Simulation summary

Formula & Symmetry & Case & Method & Remark & Result & measured \\
\hline
Si2 Ti1 W1(010) slab & P$\bar{6}$m2, hexagonal & film thickness 7.4 Å & PET-OMAD-S (machine-learned potential) & - & surface energy 2.24 J m-2 & - \\
Fe2CoNi & Pmmm & - & EAM (force field) & without LO-TO splitting & highest Γ-point phonon frequency 297 1/cm & - \\
WTiO4 & I-4m2 & - & DFT (LDA) & - & DOS within ~0.2 eV of E$_F$ 0.304 states/eV per atom & - \\
Ta4Nb2CN2 & P1 & - & DFT (PBEsol) & - & mass density 13.20 g/cm^3; ⟨d$_{NN}$⟩ 2.151 Å; lattice parameter a 4.911 Å; lattice parameter b 5.298 Å; length of lattice vector c 5.300 Å; average distance between N and its 6 nearest neighbours 2.152 Å & - \\
ordered HfS$_{0.5}$Se$_{1.5}$ & Pm, monoclinic & two-dimensional structure, thickness of 2 layers & DFT (LDA) & - & computed lowest direct band-gap energy E$_{dir}$ 0.551 eV & bulk HfS0.5Se1.5 (alloy, P-3m1): band gap 1.35 eV (300 K, optical absorption edge) \\
Nb1 O8 Ta1 V2 & Pm, monoclinic & - & DFT (LDA) & - & formation energy per atom -2.91 eV/atom & - \\
NaCl-type LuS & - & - & MACE-MPA-0 (machine-learned potential) & - & frequency of the highest optical mode at Γ in the computed cell 269.9 1/cm & - \\
Ge1 O6 Si1 Zr1 & P2, monoclinic & - & DFT (PBEsol) & doubtful & directionally averaged hole effective mass (harmonic mean) 2.598 m₀ & - \\